DFT results

GaAl7P8 in R3m by DFT-PBEsol => cell parameter a 3.866 Å, unit-cell parameter c 75.74 Å, D_calc 2.573 g/cm³, mean nearest-neighbour (NN) spacing 2.366 Å, minimum first-shell distance around Al 2.365 Å, maximum first-shell Al–neighbour separation r_max 2.370 Å
akimotoite (magnesium metasilicate) in R-3, +3% biaxial strain parallel to (0001), zero out-of-plane strain by DFT-r2SCAN => strain-induced change in total energy 28.60 meV atom⁻¹, average in-plane normal stress (+ tensile, − compressive) 16.41 GPa
GeZrO3 in Pnma by MACE-MPA-0 (machine-learned potential) => formation energy -2.42 eV atom⁻¹
Ba2TiSnO6 in P4/mmm, biaxially strained by +0.8% in the (001) plane by SCAN => volume 13.5 Å³ per atom
MgCu2SiO4 in P-3m1 by DFT-PBE => cell parameter a 2.948 Å, unit-cell parameter c 11.67 Å, D_calc 4.601 g/cm³, mean nearest-neighbour (NN) spacing 1.857 Å
MnFePtNi in P4mm, biaxially strained by +3% in the (100) plane by DFT (LDA) => volume 12.4 Å³ per atom
MgSnSb2 in Ima2 by DFT-PBE => formation energy -0.05 eV atom⁻¹
Zr6Co6CuZn16 in Fm-3m by DFT-PBE => largest local magnetic moment (spin contribution) 0.370 μB
AgBiCl4 in C2/m by PBE+D3(BJ) (remark: doubtful) => hole effective mass mh* harmonically averaged over directions 1.979 m_e
Ti in Fm-3m by DFT-PBE => B0 108 GPa; vs experiment: Ti (P63/mmc): bulk modulus = 104 GPa (293 K)
Pt3CoSi4 in Pm by PET-OMat-S (machine-learned potential) => Voigt–Reuss–Hill shear modulus 75.09 GPa, Young's modulus (Voigt–Reuss–Hill average) 197.9 GPa, Poisson's ratio from the Hill-averaged bulk and shear moduli 0.318, longitudinal wave speed cL in a polycrystal 5.075 km s⁻¹, transverse acoustic velocity vT in polycrystalline form 2.622 km s⁻¹, Debye temperature from elastic constants 359.4 K
cubic SRO in Pm-3m by SevenNet-l3i5 (machine-learned potential) (remark: not the ground state) => volume 12.7 Å³ per atom; vs experiment: SrRuO3 (Pnma): volume = 12.08 Å³/atom (diffraction)